When θ-tantalum mononitride is calculated with PET-MAD-S 1.6 (machine-learned potential), the volume per atom is 10.7 Å³/atom. Experimentally, it has a volume of 10.78 Å³/atom (diffraction).